Task: estimate the PBE+D3 result for I at the Se position (ISe) (site 1 of 3) in monoclinic ordered SbAsSe1.5Te1.5 [Cm, No. 8] (1-in-9 replacement) (remark: doubtful: it includes the strain energy of another functional's geometry).
Answer: energy of substitution 0.28 eV

Q: What does EAM (force field) give for rhombohedral AgCuAl (11-20) [R3m, No. 160] (thickness t = 5.7 Å)?
A: The E_surf is 1.27 J/m².

Q: What does r²SCAN+D3(BJ) give for a sheet of CdCl2 [R-3m] (2 layers)?
A: The cleaving energy is 0.20 J/m².

Q: What does DFT (r2SCAN) give for trigonal ordered Mg0.5Zn0.5S0.5Se0.5 (11-20) [P3m1, No. 156] (thickness t = 12.1 Å)?
A: The E_vac − E_CBM is 3.29 eV.

Experimentally, TlI (Cmcm) has an ionisation energy of 5.6 eV (p-type).
Q: What does rev-vdW-DF2 give for a freestanding sheet of orthorhombic thallium iodide [Cmcm, No. 63] (N = 2 layers)?
A: The E_vac − E_VBM is 5.28 eV.

Q: What does DFT (PBEsol) give for Ge substituting for Si (site 2 of 2) in TaTi3Si4 [Pmmm] (1 in 16)?
A: The average DOS within approximately ±0.4 eV of the Fermi level is 0.590 states/eV per atom.

Task: estimate the MACE-MPA-0 (machine-learned potential) result for the (10-10) surface of α-Ta2C [P-3m1] (8.0 Å film).
Answer: E_surf 3.19 J/m²

Task: estimate the DFT (PBEsol) result for monoclinic AlBN2 (0 1 0) [Cm, No. 8] (thickness t = 5.4 Å).
Answer: E_vac − E_VBM 5.13 eV

Q: What does hybrid DFT (HSE06) give for orthorhombic ordered CdTe0.5Se0.5 [Pmc2_1, No. 26] (remark: doubtful: it includes the strain energy of another functional's geometry)?
A: The ΔE_mix vs. P63mc CdTe and P63mc CdSe is 9.954 meV/atom.

Q: What does DFT (PBE) give for Mg at the In position (MgIn) in zinc-blende indium antimonide (1-in-16 replacement)?
A: The cell parameter a is 6.629 Å, the average distance from the dopant site to its 4 nearest neighbors is 2.832 Å and the ΔV_atom/V_atom is -0.477 %.

Experimentally, BiTeCl (P63mc) has a band gap of 0.77 eV (an absorption edge that doping may raise slightly, at 5 K, by infrared transmission, on thin flakes).
Q: What does PBE+D4 give for hexagonal bismuth tellurochloride [P6_3mc, No. 186] (biaxially strained by +1.6% in the ordered crystal's own (0001) plane)?
A: The calculated widest gap in the density of states around EF is 1.072 eV and the calculated occupied-unoccupied gap is 1.072 eV.

Q: What does DFT (PBEsol) give for rhombohedral calcium nitride chloride (11-20) [R-3m, No. 166] (thickness t = 9.0 Å)?
A: The E_surf is 1.05 J/m².

Task: estimate the DFT (PBE) result for Ga at the Ni position (GaNi) in cubic NiRuCuAl [F-43m, No. 216] (1-in-8 replacement).
Answer: net spin magnetisation per cell 4.345 Bohr magnetons and largest single-site spin moment (m_max) 0.374 Bohr magnetons

Q: What does revPBE give for orthorhombic NbIrGe (0 1 0) [Pnma, No. 62] (thickness t = 5.9 Å) (remark: doubtful: it includes the strain energy of another functional's geometry)?
A: The E_surf is 2.19 J/m².

Q: What does MACE-MPA-0 (machine-learned potential) give for monoclinic FeCo2Pd5 [Pm, No. 6]?
A: The GH is 61.54 GPa, the VRH Young's modulus is 164.7 GPa and the highest Gamma-point phonon wavenumber of the calculated cell is 236.8 cm-1.

Q: What does DFT (LDA) give for anti-CdI2-type silver subfluoride (remark: doubtful)?
A: The average DOS within approximately ±0.4 eV of the Fermi level is 0.126 states/eV per atom.